Relaxed structures from a DFT study of W on Zn's site in ZnTe (F-43m)

They can include metastable forms and reference structures, such as a clean host or a free molecule. Learned potentials proposed many of the starting structures, and made any amorphous part.

A periodic cell (Te27WZn26, charge -1, atomic moments summing to 0.7 μB), relaxed in r2SCAN+rVV10 with forces of up to 0.30 eV/Å left:
54
Lattice="9.1221 0 -9.1221 0 9.1221 -9.1221 9.1221 9.1221 0" pbc="T T T"
Zn 15.223 15.223 -18.222
Te 16.781 16.76 -16.796
Te 13.69 13.691 -16.718
Te 10.741 10.66 -16.616
Zn 9.135 12.172 -15.175
Zn 15.202 12.176 -15.203
Zn 12.171 15.214 -15.197
Zn 18.211 15.224 -15.23
Zn 15.235 18.197 -15.233
Te 10.636 7.58 -13.677
Te 7.599 10.632 -13.686
Te 13.682 10.662 -13.682
Te 10.652 13.693 -13.675
Te 16.716 13.687 -13.689
Te 13.684 16.737 -13.68
Zn 6.078 6.09 -12.165
Zn 9.127 9.13 -12.167
Zn 6.083 12.157 -12.159
Zn 12.162 12.176 -12.162
Zn 12.151 6.072 -12.147
Zn 9.14 15.22 -12.147
Zn 12.13 18.197 -12.133
Te 16.666 10.608 -10.706
Te 10.631 4.532 -10.638
Te 7.606 7.601 -10.637
Te 13.677 7.589 -10.644
Te 4.555 10.631 -10.644
Te 10.642 10.641 -10.643
Te 7.597 13.676 -10.647
Te 13.676 13.687 -10.648
Te 10.566 16.759 -10.59
Zn 15.192 12.149 -9.153
Zn 12.131 15.225 -9.156
W 9.152 0.152 -9.094
Zn 9.124 6.075 -9.119
Zn 6.075 9.131 -9.116
Zn 12.171 9.13 -9.123
Zn 3.063 12.166 -9.104
Zn 9.122 12.181 -9.12
Te 7.605 4.532 -7.612
Te 4.563 7.581 -7.608
Te 10.639 7.6 -7.604
Te 7.601 10.641 -7.601
Te 13.687 10.633 -7.6
Te 10.644 13.677 -7.598
Zn 6.093 6.072 -6.095
Zn 9.119 9.13 -6.073
Zn 12.164 12.16 -6.082
Zn 3.092 9.08 -6.027
Te 4.561 4.558 -4.56
Te 7.598 7.587 -4.569
Te 10.644 10.634 -4.56
Zn 6.041 9.101 -3.083
Zn 9.094 12.151 -3.055

A periodic cell (Te27WZn26, charge +1, atomic moments summing to 2.6 μB), relaxed in r2SCAN+rVV10 with forces of up to 0.21 eV/Å left:
54
Lattice="9.1221 0 -9.1221 0 9.1221 -9.1221 9.1221 9.1221 0" pbc="T T T"
Zn 12.078 12.076 -18.174
Zn 15.129 15.154 -18.026
Te 10.5 10.479 -16.882
Te 16.758 16.767 -16.778
Te 13.63 13.606 -16.676
Zn 12.089 9.209 -15.283
Zn 9.199 12.066 -15.306
Zn 12.192 15.236 -15.184
Te 10.698 13.597 -13.754
Te 10.672 7.637 -13.671
Te 7.635 10.672 -13.667
Te 13.654 10.669 -13.725
Te 16.748 13.696 -13.654
Te 13.703 16.734 -13.665
Zn 9.127 9.132 -12.153
Zn 15.203 9.38 -12.169
Zn 9.356 15.145 -12.248
Zn 6.103 6.104 -12.14
Zn 12.204 12.183 -12.124
Te 10.684 4.579 -10.608
Te 7.621 7.61 -10.627
Te 13.789 7.635 -10.605
Te 4.585 10.671 -10.616
Te 10.654 10.651 -10.638
Te 13.712 13.694 -10.622
Te 7.642 13.786 -10.611
Te 10.593 16.761 -10.613
Te 16.853 10.57 -10.514
Zn 6.1 3.054 -9.073
Zn 3.054 6.097 -9.081
Zn 9.13 6.092 -9.116
Zn 6.095 9.13 -9.12
Zn 12.171 9.179 -9.069
Zn 9.177 12.181 -9.073
Te 7.637 4.573 -7.566
Te 4.577 7.634 -7.577
Te 10.657 7.602 -7.59
Te 7.614 10.648 -7.595
Te 13.689 10.671 -7.571
Te 10.669 13.697 -7.574
Zn 6.083 0.06 -6.06
Zn 3.065 3.083 -6.057
Zn 0.042 6.101 -6.067
Zn 6.083 6.098 -6.067
Zn 9.177 9.175 -6.072
Zn 6.135 12.187 -6.05
Te 10.673 10.673 -4.556
Te 4.58 4.587 -4.544
Te 7.644 7.626 -4.457
Zn 3.063 0.061 -3.04
Zn 0.054 3.058 -3.019
Zn 6.085 3.074 -3.044
Zn 3.061 6.102 -3.042
W 7.758 7.724 -1.367

A periodic cell (Te27WZn26, charge +1, atomic moments summing to 2.4 μB), relaxed in r2SCAN+rVV10 with forces of up to 0.11 eV/Å left:
54
Lattice="9.1221 0 -9.1221 0 9.1221 -9.1221 9.1221 9.1221 0" pbc="T T T"
Te 13.687 13.687 -16.715
Te 16.72 16.733 -16.735
Te 10.736 10.63 -16.629
Te 10.639 7.59 -13.665
Te 7.602 10.635 -13.676
Te 13.687 10.663 -13.679
Te 10.652 13.687 -13.679
Te 16.716 13.686 -13.684
Te 13.685 16.713 -13.681
Zn 6.092 6.093 -12.151
Zn 9.122 9.129 -12.15
Zn 12.154 12.165 -12.149
Te 16.659 10.592 -10.713
Te 10.635 16.732 -10.651
Te 10.627 4.54 -10.632
Te 7.604 7.598 -10.64
Te 13.659 7.588 -10.647
Te 4.569 10.635 -10.643
Te 10.641 10.637 -10.641
Te 7.602 13.673 -10.642
Te 13.683 13.685 -10.649
W 9.146 0.088 -9.103
Zn 6.057 3.054 -9.099
Zn 3.058 6.078 -9.096
Zn 9.124 6.094 -9.121
Zn 6.094 9.128 -9.123
Zn 12.155 9.127 -9.12
Zn 9.124 12.161 -9.121
Te 7.613 4.539 -7.62
Te 4.579 7.59 -7.606
Te 10.641 7.598 -7.604
Te 7.603 10.637 -7.605
Te 13.675 10.636 -7.603
Te 10.64 13.677 -7.606
Zn 6.053 0.044 -6.051
Zn 3.042 3.055 -6.081
Zn 0.028 6.077 -6.064
Zn 6.081 6.058 -6.093
Zn 12.157 6.096 -6.088
Zn 9.124 9.127 -6.092
Zn 6.096 12.165 -6.092
Zn 9.093 3.069 -6.045
Zn 3.12 9.055 -6.003
Te 4.559 4.55 -4.564
Te 7.598 7.584 -4.593
Te 10.642 10.636 -4.572
Zn 3.074 0.046 -3.071
Zn 0.026 3.059 -3.07
Zn 9.091 6.071 -3.066
Zn 6.015 9.058 -3.112
Zn 6.079 3.054 -3.042
Zn 3.034 6.061 -3.038
Zn 3.076 3.068 -0.029
Zn 6.059 6.072 -0.032

A periodic cell (Te27WZn26, charge +2, net moment 2 μB), relaxed in HSE06:
54
Lattice="9.1221 0 -9.1221 0 9.1221 -9.1221 9.1221 9.1221 0" pbc="T T T"
Te 10.606 10.618 -16.765
Te 13.677 13.673 -16.708
Te 16.697 16.708 -16.699
Te 10.642 7.61 -13.665
Te 7.611 10.637 -13.659
Te 13.683 10.669 -13.683
Te 10.66 13.673 -13.688
Te 16.708 13.674 -13.679
Te 13.682 16.708 -13.683
Zn 6.098 6.101 -12.145
Zn 9.126 9.125 -12.136
Zn 12.146 12.153 -12.143
Te 13.687 13.674 -10.656
Te 10.672 16.709 -10.663
Te 10.639 4.586 -10.639
Te 7.604 7.603 -10.639
Te 13.665 7.609 -10.642
Te 4.587 10.637 -10.634
Te 10.638 10.638 -10.638
Te 16.751 10.631 -10.609
Te 7.61 13.666 -10.635
Zn 9.123 6.113 -9.12
Zn 6.108 9.125 -9.118
Zn 12.138 9.124 -9.123
Zn 9.123 12.144 -9.121
W 9.114 18.171 -9.129
Zn 6.035 3.098 -9.039
Zn 3.102 6.034 -9.045
Te 7.606 4.586 -7.602
Te 4.581 7.61 -7.599
Te 10.639 7.603 -7.604
Te 7.606 10.637 -7.605
Te 13.657 10.636 -7.609
Te 10.633 13.665 -7.609
Zn 3.043 3.056 -6.075
Zn 6.071 6.083 -6.064
Zn 12.147 6.101 -6.097
Zn 9.12 9.123 -6.104
Zn 6.101 12.153 -6.098
Zn 6.023 0.092 -6.021
Zn 9.048 3.094 -6.035
Zn 0.072 6.035 -6.02
Zn 3.086 9.076 -6.036
Te 4.56 4.553 -4.561
Te 7.603 7.609 -4.575
Te 10.632 10.636 -4.584
Zn 3.101 0.092 -3.098
Zn 0.078 3.097 -3.085
Zn 9.057 6.034 -3.097
Zn 3.055 6.082 -3.052
Zn 6.037 9.077 -3.084
Zn 6.08 3.058 -3.044
Zn 3.087 3.095 -0.077
Zn 6.023 6.033 -0.069

A periodic cell (Te27WZn26), relaxed in HSE06:
54
Lattice="9.1221 0 -9.1221 0 9.1221 -9.1221 9.1221 9.1221 0" pbc="T T T"
Te 10.633 10.628 -16.714
Te 13.672 13.671 -16.714
Te 16.722 16.703 -16.724
Zn 9.125 6.067 -15.184
Zn 12.172 9.111 -15.18
Zn 15.204 12.165 -15.2
Zn 15.197 18.236 -15.196
Te 10.636 7.592 -13.672
Te 7.592 10.631 -13.677
Te 13.676 10.655 -13.675
Te 10.638 13.675 -13.678
Te 16.716 13.672 -13.671
Te 13.675 16.726 -13.673
Zn 9.122 3.042 -12.157
Zn 6.076 6.086 -12.153
Zn 12.156 6.077 -12.155
Zn 9.115 9.125 -12.156
Zn 15.181 9.111 -12.169
Zn 6.071 12.155 -12.157
Zn 12.151 12.166 -12.147
Zn 12.153 18.236 -12.149
Te 10.634 4.556 -10.635
Te 7.596 7.596 -10.635
Te 13.671 7.592 -10.636
Te 4.552 10.63 -10.635
Te 10.634 10.633 -10.634
Te 16.717 10.624 -10.633
Te 7.591 13.666 -10.638
Te 13.678 13.675 -10.633
Te 10.623 16.706 -10.625
Zn 6.07 3.043 -9.106
Zn 12.16 3.043 -9.12
Zn 3.042 6.07 -9.103
Zn 9.117 6.084 -9.114
Zn 6.075 9.124 -9.115
Zn 12.158 9.124 -9.112
Zn 9.116 12.163 -9.112
W 9.112 18.219 -9.113
Te 7.594 4.558 -7.595
Te 4.558 7.594 -7.593
Te 10.636 7.596 -7.595
Te 7.596 10.633 -7.595
Te 13.677 10.631 -7.592
Te 10.638 13.667 -7.591
Zn 3.037 3.033 -6.069
Zn 9.106 3.047 -6.066
Zn 6.074 6.079 -6.073
Zn 12.157 6.087 -6.073
Zn 9.119 9.124 -6.072
Te 4.554 4.55 -4.554
Te 7.594 7.594 -4.558
Te 10.636 10.63 -4.55
Zn 9.105 6.067 -3.043
Zn 6.063 6.065 -0.002

A periodic cell (Te27WZn26, net moment 4 μB), relaxed in HSE06 with forces of up to 0.10 eV/Å left:
54
Lattice="9.1221 0 -9.1221 0 9.1221 -9.1221 9.1221 9.1221 0" pbc="T T T"
Te 13.675 13.676 -16.712
Te 16.726 16.63 -16.717
Te 10.696 10.691 -16.646
Zn 12.17 9.115 -15.178
Zn 15.196 12.159 -15.193
Zn 15.218 18.228 -15.214
Te 10.635 7.592 -13.678
Te 7.598 10.627 -13.689
Te 13.675 10.636 -13.675
Te 10.642 13.677 -13.675
Te 16.71 13.678 -13.675
Te 13.675 16.732 -13.674
Zn 9.124 3.067 -12.167
Zn 6.075 6.085 -12.152
Zn 12.156 6.085 -12.152
Zn 9.119 9.123 -12.157
Zn 15.181 9.113 -12.172
Zn 6.066 12.144 -12.161
Zn 12.158 12.159 -12.154
Zn 12.134 18.229 -12.132
Te 16.652 10.694 -10.707
Te 10.634 4.556 -10.633
Te 7.594 7.598 -10.636
Te 13.681 7.593 -10.633
Te 4.537 10.626 -10.629
Te 10.636 10.636 -10.635
Te 7.584 13.656 -10.645
Te 13.675 13.679 -10.637
Te 10.623 16.633 -10.63
W 9.109 0.033 -9.115
Zn 6.065 3.064 -9.108
Zn 12.164 3.062 -9.117
Zn 3.05 6.056 -9.093
Zn 9.116 6.086 -9.113
Zn 6.072 9.123 -9.111
Zn 12.16 9.122 -9.116
Zn 9.116 12.163 -9.113
Te 7.595 4.557 -7.596
Te 4.549 7.594 -7.594
Te 10.637 7.597 -7.593
Te 7.594 10.636 -7.593
Te 13.692 10.626 -7.599
Te 10.646 13.656 -7.583
Zn 3.043 3.021 -6.065
Zn 9.108 3.067 -6.059
Zn 0.015 6.051 -6.05
Zn 6.075 6.085 -6.074
Zn 12.157 6.084 -6.073
Zn 9.114 9.122 -6.07
Te 4.553 4.551 -4.554
Te 7.595 7.592 -4.551
Te 10.63 10.627 -4.539
Zn 9.095 6.051 -3.053
Zn 6.058 6.053 -0.01

A periodic cell (Te27WZn26, charge -1, net moment 1 μB), relaxed in HSE06 with forces of up to 0.11 eV/Å left:
54
Lattice="9.1221 0 -9.1221 0 9.1221 -9.1221 9.1221 9.1221 0" pbc="T T T"
Zn 12.111 12.104 -18.16
Zn 15.221 15.25 -18.078
Te 10.54 10.491 -16.867
Te 16.865 16.907 -16.852
Te 13.702 13.656 -16.71
Zn 9.218 12.077 -15.294
Zn 18.197 15.278 -15.262
Zn 12.127 9.223 -15.249
Zn 15.25 12.184 -15.166
Zn 12.213 15.221 -15.192
Te 10.658 7.618 -13.687
Te 13.729 10.632 -13.664
Te 7.611 10.665 -13.691
Te 10.707 13.618 -13.733
Te 16.766 13.699 -13.652
Te 13.694 16.76 -13.664
Zn 6.086 6.096 -12.152
Zn 9.13 9.143 -12.172
Zn 9.311 15.18 -12.204
Zn 12.183 6.124 -12.126
Zn 15.3 9.319 -12.068
Zn 18.203 12.099 -12.082
Zn 12.218 12.17 -12.137
Te 10.666 4.553 -10.628
Te 7.619 7.611 -10.63
Te 13.725 7.655 -10.589
Te 4.563 10.66 -10.644
Te 10.651 10.654 -10.627
Te 13.704 13.694 -10.601
Te 7.665 13.751 -10.637
Te 10.486 16.834 -10.549
Te 16.973 10.503 -10.376
Zn 15.267 12.099 -9.15
Zn 12.094 15.265 -9.153
Zn 9.133 6.073 -9.111
Zn 6.075 9.138 -9.118
Zn 12.176 9.165 -9.073
Zn 9.151 12.204 -9.093
Te 7.618 4.548 -7.581
Te 4.562 7.607 -7.591
Te 10.654 7.602 -7.583
Te 7.624 10.643 -7.596
Te 13.684 10.684 -7.572
Te 10.652 13.712 -7.576
Zn 6.114 6.109 -6.061
Zn 15.241 9.12 -6.134
Zn 3.056 3.093 -6.049
Zn 9.158 9.148 -6.047
Te 4.583 4.602 -4.531
Te 7.668 7.608 -4.497
Te 10.654 10.679 -4.546
Zn 6.109 3.087 -3.022
Zn 12.095 9.116 -2.995
W 7.643 7.67 -1.45

A periodic cell (Te27WZn26, charge -2), relaxed in HSE06 with forces of up to 0.12 eV/Å left:
54
Lattice="9.1221 0 -9.1221 0 9.1221 -9.1221 9.1221 9.1221 0" pbc="T T T"
Zn 12.155 12.148 -18.158
Zn 15.294 15.298 -18.034
Te 16.979 16.999 -16.885
Te 10.594 10.581 -16.795
Te 13.735 13.706 -16.692
Zn 18.175 15.291 -15.296
Zn 15.261 18.189 -15.307
Zn 12.151 9.223 -15.223
Zn 9.214 12.134 -15.235
Zn 15.253 12.183 -15.162
Zn 12.199 15.231 -15.176
Te 10.655 7.604 -13.697
Te 7.599 10.643 -13.71
Te 10.681 13.694 -13.657
Te 16.78 13.698 -13.651
Te 13.701 16.766 -13.664
Te 13.744 10.645 -13.632
Zn 6.088 6.092 -12.154
Zn 9.139 9.146 -12.184
Zn 12.183 6.099 -12.148
Zn 18.19 12.067 -12.069
Zn 12.206 12.181 -12.13
Zn 9.332 15.281 -12.093
Zn 12.062 18.194 -12.101
Zn 15.329 9.333 -12.038
Te 13.754 7.588 -10.651
Te 4.547 10.645 -10.651
Te 7.584 13.744 -10.683
Te 10.661 4.546 -10.635
Te 7.621 7.613 -10.628
Te 10.656 10.644 -10.624
Te 13.711 13.694 -10.593
Te 10.482 16.967 -10.411
Te 17.027 10.473 -10.336
Zn 15.288 12.064 -9.179
Zn 9.097 12.233 -9.155
Zn 12.071 15.28 -9.186
Zn 9.141 6.069 -9.105
Zn 6.066 9.144 -9.108
Zn 12.228 9.097 -9.139
Te 7.61 4.54 -7.592
Te 4.552 7.598 -7.595
Te 10.659 7.609 -7.59
Te 7.629 10.642 -7.594
Te 13.683 10.651 -7.602
Te 10.63 13.702 -7.609
Zn 6.099 6.091 -6.066
Zn 12.147 12.176 -6.094
Zn 9.112 9.094 -6.016
Te 4.553 4.558 -4.571
Te 10.641 10.652 -4.556
Te 7.6 7.579 -4.494
Zn 6.087 3.056 -3.047
W 7.595 7.591 -1.52

A periodic cell (Te27WZn26, charge +4), relaxed in HSE06 with forces of up to 0.13 eV/Å left:
54
Lattice="9.1221 0 -9.1221 0 9.1221 -9.1221 9.1221 9.1221 0" pbc="T T T"
Te 10.544 10.556 -16.83
Te 13.696 13.695 -16.678
Te 16.736 16.756 -16.734
Te 13.687 10.709 -13.678
Te 10.689 13.697 -13.667
Te 16.684 13.692 -13.691
Te 13.684 16.692 -13.682
Te 10.633 7.609 -13.649
Te 7.625 10.613 -13.643
Zn 6.109 6.119 -12.134
Zn 9.134 9.113 -12.104
Zn 12.127 12.143 -12.119
Te 13.675 13.691 -10.68
Te 10.622 4.592 -10.624
Te 7.606 7.602 -10.638
Te 13.649 7.606 -10.638
Te 4.6 10.612 -10.618
Te 10.637 10.633 -10.636
Te 16.801 10.58 -10.556
Te 7.617 13.643 -10.627
Te 10.637 16.756 -10.624
Zn 9.123 6.144 -9.121
Zn 6.139 9.113 -9.11
Zn 12.107 9.109 -9.135
Zn 9.119 12.11 -9.124
W 9.112 18.177 -9.132
Zn 5.931 3.19 -8.961
Zn 3.145 5.98 -8.984
Te 7.62 4.592 -7.62
Te 4.594 7.609 -7.61
Te 10.638 7.602 -7.605
Te 7.607 10.633 -7.607
Te 13.641 10.61 -7.628
Te 10.622 13.641 -7.622
Zn 3.046 3.052 -6.075
Zn 6.063 6.067 -6.061
Zn 12.137 6.123 -6.107
Zn 9.108 9.109 -6.136
Zn 6.124 12.143 -6.117
Zn 5.961 0.15 -5.96
Zn 0.135 5.982 -5.977
Zn 8.957 3.211 -5.911
Zn 3.189 8.982 -5.932
Te 4.558 4.538 -4.564
Te 7.606 7.606 -4.594
Te 10.615 10.61 -4.603
Zn 3.162 0.15 -3.162
Zn 0.159 3.191 -3.191
Zn 5.953 8.992 -3.168
Zn 8.994 5.99 -3.135
Zn 3.059 6.066 -3.06
Zn 6.074 3.056 -3.048
Zn 3.206 3.208 -0.164
Zn 5.984 5.987 -0.13

A periodic cell (Te27WZn26, charge -4), relaxed in HSE06:
54
Lattice="9.1221 0 -9.1221 0 9.1221 -9.1221 9.1221 9.1221 0" pbc="T T T"
Zn 15.305 15.307 -18.092
Te 16.924 16.983 -16.917
Te 13.677 13.68 -16.745
Te 10.824 10.574 -16.503
Zn 18.114 15.311 -15.306
Zn 15.275 18.137 -15.272
Zn 9.169 12.069 -15.21
Zn 15.186 12.199 -15.194
Zn 12.178 15.162 -15.184
Te 10.62 7.534 -13.654
Te 7.57 10.622 -13.664
Te 13.705 10.7 -13.652
Te 10.621 13.685 -13.67
Te 16.726 13.704 -13.696
Te 13.671 16.749 -13.683
Zn 9.122 9.107 -12.175
Zn 12.169 12.198 -12.167
Zn 15.175 15.176 -12.179
Zn 12.074 6.006 -12.077
Zn 6.083 12.182 -12.132
Zn 12.075 18.125 -12.078
Zn 9.258 15.3 -12.043
Te 16.562 10.546 -10.794
Te 4.554 10.614 -10.653
Te 10.588 4.396 -10.616
Te 13.658 7.525 -10.61
Te 7.603 7.562 -10.628
Te 10.634 10.641 -10.632
Te 7.595 13.731 -10.631
Te 13.656 13.71 -10.62
Te 10.423 16.985 -10.427
Zn 15.181 12.061 -9.223
Zn 12.042 15.318 -9.241
W 9.133 0.519 -9.09
Zn 9.108 5.969 -9.122
Zn 6.055 9.105 -9.108
Zn 12.173 9.102 -9.121
Zn 9.123 12.228 -9.109
Zn 3.001 12.051 -9.048
Te 7.608 4.401 -7.642
Te 4.574 7.538 -7.606
Te 10.622 7.55 -7.611
Te 7.601 10.638 -7.599
Te 13.671 10.617 -7.582
Te 10.65 13.723 -7.581
Zn 6.149 6.01 -6.152
Zn 3.031 3.05 -6.075
Zn 9.111 9.1 -6.058
Zn 3.148 9.026 -5.955
Te 7.625 7.524 -4.569
Te 10.649 10.614 -4.559
Te 4.557 4.583 -4.548
Zn 5.997 9.006 -3.113
Zn 9.012 12.059 -3.049

A periodic cell (Te27WZn26, charge -3, net moment 1 μB), relaxed in HSE06 with forces of up to 0.12 eV/Å left:
54
Lattice="9.1221 0 -9.1221 0 9.1221 -9.1221 9.1221 9.1221 0" pbc="T T T"
Zn 12.166 12.163 -18.16
Zn 15.305 15.299 -18.038
Te 17.007 17.014 -16.908
Te 10.611 10.603 -16.779
Te 13.742 13.722 -16.684
Zn 18.168 15.273 -15.332
Zn 12.162 9.215 -15.213
Zn 9.215 12.148 -15.222
Zn 15.259 12.182 -15.164
Zn 12.2 15.248 -15.169
Te 10.654 7.587 -13.71
Te 7.601 10.637 -13.717
Te 16.783 13.715 -13.651
Te 13.705 16.789 -13.66
Te 13.751 10.659 -13.626
Te 10.684 13.711 -13.645
Zn 6.085 6.102 -12.159
Zn 9.153 9.147 -12.19
Zn 18.178 12.077 -12.058
Zn 6.105 12.167 -12.149
Zn 12.207 12.18 -12.126
Zn 9.32 15.28 -12.074
Zn 15.334 9.347 -12.029
Te 13.773 7.578 -10.675
Te 4.538 10.638 -10.651
Te 7.578 13.757 -10.675
Te 10.666 4.562 -10.632
Te 7.623 7.626 -10.626
Te 10.679 10.631 -10.626
Te 13.714 13.709 -10.591
Te 10.462 16.982 -10.382
Te 17.03 10.469 -10.332
Zn 12.251 9.079 -9.153
Zn 15.302 12.075 -9.191
Zn 9.056 12.184 -9.197
Zn 12.037 15.26 -9.193
Zn 9.152 6.086 -9.098
Zn 6.057 9.145 -9.094
Te 7.617 4.557 -7.588
Te 4.54 7.58 -7.597
Te 10.665 7.626 -7.582
Te 7.627 10.629 -7.573
Te 13.696 10.66 -7.614
Te 10.607 13.67 -7.632
Zn 15.272 9.059 -6.214
Zn 6.091 6.08 -6.051
Zn 12.129 12.156 -6.117
Zn 9.095 9.075 -5.993
Te 4.548 4.526 -4.578
Te 7.574 7.571 -4.47
Te 10.63 10.663 -4.55
Zn 3.078 6.088 -3.04
Zn 12.03 9.066 -2.974
W 7.596 7.591 -1.518

A periodic cell (Te27WZn26, charge +3, net moment 1 μB), relaxed in HSE06:
54
Lattice="9.1221 0 -9.1221 0 9.1221 -9.1221 9.1221 9.1221 0" pbc="T T T"
Te 10.597 10.561 -16.812
Te 13.677 13.677 -16.7
Te 16.686 16.741 -16.736
Te 10.637 7.605 -13.654
Te 13.683 10.675 -13.682
Te 10.691 13.692 -13.664
Te 16.68 13.686 -13.696
Te 13.684 16.708 -13.683
Te 7.623 10.625 -13.649
Zn 6.097 6.113 -12.137
Zn 9.133 9.117 -12.117
Zn 12.151 12.14 -12.125
Te 13.691 13.677 -10.661
Te 10.629 4.595 -10.634
Te 7.601 7.606 -10.637
Te 13.663 7.607 -10.639
Te 4.588 10.632 -10.633
Te 10.642 10.632 -10.634
Te 16.759 10.579 -10.571
Te 7.616 13.654 -10.631
Te 10.692 16.744 -10.624
Zn 9.123 6.133 -9.121
Zn 6.111 9.121 -9.117
Zn 12.135 9.12 -9.126
Zn 9.12 12.124 -9.123
W 9.115 18.17 -9.13
Zn 6.008 3.129 -9.007
Zn 3.117 6.008 -9.021
Te 7.616 4.594 -7.609
Te 4.582 7.608 -7.604
Te 10.642 7.606 -7.606
Te 7.601 10.632 -7.609
Te 13.654 10.631 -7.611
Te 10.624 13.652 -7.615
Zn 3.036 3.061 -6.069
Zn 6.063 6.075 -6.065
Zn 12.15 6.116 -6.104
Zn 9.111 9.115 -6.123
Zn 6.097 12.139 -6.113
Zn 6.008 0.112 -6.003
Zn 0.101 6.012 -6.003
Zn 3.111 9.037 -5.999
Zn 8.997 3.177 -5.949
Te 4.558 4.547 -4.562
Te 7.606 7.603 -4.588
Te 10.619 10.623 -4.595
Zn 0.124 3.165 -3.158
Zn 3.116 0.112 -3.119
Zn 6.083 3.063 -3.053
Zn 9.029 6.021 -3.107
Zn 3.061 6.076 -3.053
Zn 6.016 9.041 -3.116
Zn 3.119 3.134 -0.113
Zn 6.008 6.009 -0.094

A periodic cell (Te27WZn26, net moment 2 μB), relaxed in HSE06:
54
Lattice="9.1221 0 -9.1221 0 9.1221 -9.1221 9.1221 9.1221 0" pbc="T T T"
Te 16.794 16.757 -16.779
Te 13.698 13.702 -16.72
Te 10.749 10.649 -16.595
Zn 9.107 12.185 -15.162
Zn 15.229 18.215 -15.227
Te 10.644 7.581 -13.659
Te 7.595 10.627 -13.683
Te 13.684 10.668 -13.681
Te 10.648 13.7 -13.672
Te 16.72 13.697 -13.689
Te 13.683 16.739 -13.682
Zn 6.077 6.096 -12.162
Zn 9.124 9.13 -12.157
Zn 6.078 12.156 -12.162
Zn 12.156 12.173 -12.153
Zn 12.134 18.214 -12.139
Te 16.639 10.617 -10.75
Te 10.634 4.529 -10.624
Te 7.602 7.598 -10.639
Te 13.672 7.582 -10.639
Te 4.554 10.627 -10.648
Te 10.641 10.641 -10.639
Te 7.597 13.675 -10.648
Te 13.671 13.697 -10.641
Te 10.566 16.758 -10.591
W 9.136 0.186 -9.107
Zn 9.123 6.085 -9.12
Zn 6.08 9.129 -9.12
Zn 12.165 9.128 -9.121
Zn 3.075 12.169 -9.113
Zn 9.121 12.174 -9.121
Zn 15.182 12.156 -9.137
Zn 6.107 15.222 -9.119
Zn 12.134 15.223 -9.128
Te 7.607 4.528 -7.622
Te 4.569 7.58 -7.609
Te 10.64 7.599 -7.604
Te 7.601 10.64 -7.605
Te 13.687 10.63 -7.599
Te 10.642 13.677 -7.598
Zn 0.01 6.094 -6.086
Zn 6.085 6.053 -6.101
Zn 12.168 6.097 -6.079
Zn 9.12 9.129 -6.083
Zn 6.09 12.173 -6.087
Zn 12.164 12.159 -6.082
Zn 3.109 9.06 -6.009
Te 4.559 4.548 -4.562
Te 7.596 7.579 -4.588
Te 10.645 10.629 -4.562
Zn 6.02 9.066 -3.108
Zn 9.133 12.175 -3.07
Zn 3.036 6.055 -3.022
Zn 9.11 6.093 -3.036

A periodic cell (Te27WZn26, net moment 4 μB), relaxed in HSE06:
54
Lattice="9.1221 0 -9.1221 0 9.1221 -9.1221 9.1221 9.1221 0" pbc="T T T"
Zn 12.19 12.192 -18.23
Te 13.7 13.703 -16.716
Te 16.762 16.677 -16.743
Te 10.735 10.707 -16.617
Zn 6.11 9.116 -15.227
Zn 15.207 12.17 -15.202
Te 10.649 7.586 -13.67
Te 7.609 10.63 -13.689
Te 13.685 10.653 -13.681
Te 10.651 13.702 -13.669
Te 16.718 13.701 -13.694
Te 13.683 16.749 -13.682
Zn 9.123 3.075 -12.191
Zn 6.079 6.095 -12.162
Zn 9.128 9.123 -12.159
Zn 6.072 12.143 -12.164
Zn 12.162 12.169 -12.159
Zn 12.134 18.239 -12.137
Te 16.638 10.701 -10.744
Te 7.591 13.664 -10.651
Te 10.639 4.54 -10.634
Te 7.602 7.597 -10.639
Te 13.684 7.587 -10.644
Te 4.546 10.629 -10.631
Te 10.643 10.64 -10.641
Te 13.668 13.701 -10.646
Te 10.604 16.677 -10.621
W 9.127 0.13 -9.116
Zn 3.034 6.079 -9.106
Zn 9.123 6.079 -9.121
Zn 6.079 9.122 -9.116
Zn 12.165 9.121 -9.127
Zn 9.121 12.169 -9.122
Zn 15.181 12.187 -9.134
Te 7.603 4.539 -7.611
Te 4.559 7.588 -7.6
Te 10.641 7.596 -7.605
Te 7.599 10.64 -7.603
Te 13.697 10.627 -7.614
Te 10.65 13.662 -7.594
Zn 0.025 6.073 -6.071
Zn 6.084 6.061 -6.096
Zn 12.167 6.095 -6.078
Zn 9.116 9.122 -6.083
Zn 12.171 12.142 -6.08
Zn 9.122 3.078 -6.048
Zn 3.074 9.098 -6.042
Te 4.559 4.542 -4.562
Te 7.593 7.585 -4.574
Te 10.632 10.629 -4.556
Zn 6.053 9.097 -3.075
Zn 3.038 6.062 -3.025
Zn 9.098 6.074 -3.047
Zn 6.089 6.08 -0.013
